Task: estimate the BLYP result for a hafnium-on-copper substitution in trigonal Cu2Al3 [#164] (1/12 substitution) (remark: doubtful: it includes the strain energy of another functional's geometry).
Answer: substitution energy 1.07 eV

Task: estimate the r²SCAN result for the (100) surface plane of monoclinic BaSrPtO3 [#12] (film thickness 12.9 Å).
Answer: electron affinity (EA) 1.32 eV

Task: estimate the GGA-PBEsol result for the (100) surface of BeAg2SnTe4 [I-42m] (12.1 Å film).
Answer: specific surface energy 0.46 J/m2

Q: What does HSE give for a neutral carbon-site vacancy (site 3 of 3) in triclinic Sn3Si4C3 [#1] (30-atom simulation cell, with respect to the elemental phases) (remark: doubtful: it includes the strain energy of another functional's geometry)?
A: The defect formation enthalpy ΔH_f is 0.94 eV.

Task: estimate the HSE result for the (110) surface plane of orthorhombic KInSe [#63] (film thickness 11.8 Å).
Answer: computed minimum direct band gap 0.501 eV

Task: estimate the rev-vdW-DF2 result for a neutral lead-on-tin antisite (site 3 of 3) in monoclinic Pb4Sn3S5Se2 [#8] (calculated in a cell of 42 atoms).
Answer: computed gap between the highest occupied and lowest unoccupied levels 0.030 eV

Task: estimate the GGA-PBEsol result for a neutral calcium-site vacancy in orthorhombic CaFe2Al3 [#63] (24-atom simulation cell, with respect to the elemental phases).
Answer: defect formation enthalpy ΔH_f 2.42 eV

Q: What does GGA-PBEsol give for the (010) surface plane of monoclinic Sn5GeSe6 [#12] (film thickness 6.2 Å)?
A: The work function φ is 4.28 eV.

Task: estimate the r²SCAN result for the (100) surface plane of orthorhombic InGaPAs [#25] (film thickness 10.1 Å).
Answer: ionization potential (IP) 5.17 eV

Task: estimate the GGA-PBEsol result for orthorhombic TiCo3Al2 [#65].
Answer: computed energy band gap 0.00 eV

Q: What does PET-OMAD-S (machine-learned potential) give for a neutral In vacancy (next to 2 P and 2 Sb) in In6NPSb4 [Pmm2] (24-atom cell, from the pure elements)?
A: The defect formation enthalpy ΔH_f is 2.72 eV.

Task: estimate the HSE result for tetragonal Rb2MnF5 [#123].
Answer: computed gap between the highest occupied and lowest unoccupied levels 4.155 eV and largest local magnetic moment (spin contribution) 3.461 Bohr magnetons
In the lab, it shows an ordered moment of 3.3 μB (for Mn, give or take 0.1, by neutron diffraction, on a powder).

Task: estimate the r²SCAN result for the (100) surface plane of orthorhombic Zr2BN [#63] (film thickness 8.3 Å).
Answer: specific surface energy 2.72 J/m2

Task: estimate the r2SCAN+rVV10 result for monoclinic Nb2O2F3 [#15].
Answer: density of electronic states g(E) within roughly 0.4 eV on either side of the Fermi level 0.379 states/eV per atom

Task: estimate the HSE result for Mg5Zn4 [I4/mmm].
Answer: density of electronic states g(E) within roughly 0.4 eV on either side of the Fermi level 0.303 states/eV per atom

Q: What does r²SCAN give for hexagonal CaAlAsO [#186]?
A: The direction-averaged hole mass m_h (harmonic mean) is 0.347 m_e.